1. CsPbI3 (I4/mcm), +2.4% uniaxial strain along [100]: DFT (PBEsol) average volume per atom 47.3 Å³ per atom; vs experimental value: unstrained CsPbI3 (Pnma): volume 47.46 Å³/atom (295 K, diffraction)
2. ordered Mo0.75W0.25S2 (Imm2, No. 44): GFN1-xTB (tight binding) (remark: doubtful: it relaxed to a cell whose proportions differ from the given one's by over 8%) average volume per atom 17.6 Å³ per atom